DFT results

monoclinic Hf₆CN₅ in C2/m by PET-OMAD-S (machine-learned potential) => bulk modulus 261 GPa
NbC in P-6m2 by MACE-MPA-0 (machine-learned potential) => bulk modulus 339 GPa [experiment: NbC (Fm-3m): bulk modulus 307 GPa (initial value from lattice parameter compression, shock-based marker pressure scale, high-pressure X-ray diffraction)]
orthorhombic SiGe in Imm2 by DFT-PBE => bulk modulus 68 GPa
ZnIn2Se4 in Aem2 by PET-OMAD-S+D3(BJ) (machine-learned potential) => bulk modulus 40 GPa
tetragonal PbTiO₃ in P4mm by DFT-PBE => bulk modulus 64 GPa [experiment: bulk modulus 88 GPa (tetragonal perovskite, single crystal, Brillouin light scattering)]
Au2Se3 in Fdd2 by DFT-PBE => bulk modulus 35 GPa
orthorhombic HfGeSi in Fdd2 by optB88-vdW => bulk modulus 116 GPa
graphite (C) in P6₃/mmc by DFT (LDA) => bulk modulus 160 GPa [experiment: bulk modulus 33 GPa (graphite, 298 K)]
pyrite-type PtP₂ by PET-OMAD-S (machine-learned potential) => bulk modulus 171 GPa
chalcopyrite MgSiAs₂ in I-42d by DFT (r2SCAN) => bulk modulus 66 GPa
rhombohedral KYS₂ in R-3m by PET-MAD-S 1.6 (machine-learned potential) => bulk modulus 46 GPa
cubic Au₃Al in Pm-3m by EAM (force field) => bulk modulus 135 GPa
SnPtS2Se2 in P3m1 by PBE+D3(BJ) => bulk modulus 42 GPa
orthorhombic K₃PS₂Se₂ in Fmm2 by DFT-PBE => bulk modulus 16 GPa
tetragonal BaCa₂PbS in P4/mmm by MACE-MPA-0 (machine-learned potential) => bulk modulus 26 GPa
4H-SnS2 in P63mc by DFT (LDA) => bulk modulus 44 GPa [experiment: SnS2 (berndtite, P-3m1): bulk modulus 29 GPa (single crystal, linear P-V fit to 5 GPa, static compression)]
orthorhombic Ag₂ZnSnTe₄ in Aem2 by SevenNet-0 (machine-learned potential) => bulk modulus 34 GPa
hexagonal InGaSe₂ in P-6m2 by PBE+D3(BJ) => bulk modulus 29 GPa
body-centered cubic Li, started as I-43d by PW91 => bulk modulus 14 GPa [experiment: bulk modulus 11.6 GPa (experimental value quoted from Kittel's table)]
cubic RuRhNiAl in F-43m by DFT-PBEsol => bulk modulus 224 GPa
cubic Pd in Fm-3m by WC => bulk modulus 211 GPa [experiment: bulk modulus 180 GPa (fcc)]
tetragonal Sc₂InN₃ in P4/mmm by DFT-PBEsol => bulk modulus 200 GPa
monoclinic K₂BiSbTe₄ in C2/m, on the lattice of Tl2BiSbTe4 by DFT-PBEsol => bulk modulus 39 GPa
monoclinic HfSiC₂ in Pm by PET-OMat-S (machine-learned potential) => bulk modulus 149 GPa
hexagonal TaNbP₂ in P-6m2 by PET-OMat-S (machine-learned potential) => bulk modulus 191 GPa
MnMoB2 in I-4m2 by MACE-MPA-0 (machine-learned potential) => bulk modulus 280 GPa
rhombohedral Sc₂SeTe₂ in R-3m by DFT (LDA) => bulk modulus 41 GPa
cubic RhAl in Pm-3m, on the lattice of CoAl by DFT-PBEsol => bulk modulus 407 GPa
Al2Se2ClBr in Pmm2 by PBEsol+D3(BJ) => bulk modulus 39 GPa
Li2PbWO6 in P4/m by DFT-PBEsol => bulk modulus 131 GPa
Mn2CoNi in Pmmm by MEAM (force field) => bulk modulus 173 GPa
SnBrI in P3m1, on the lattice of PbBrI by DFT (LDA) => bulk modulus 16 GPa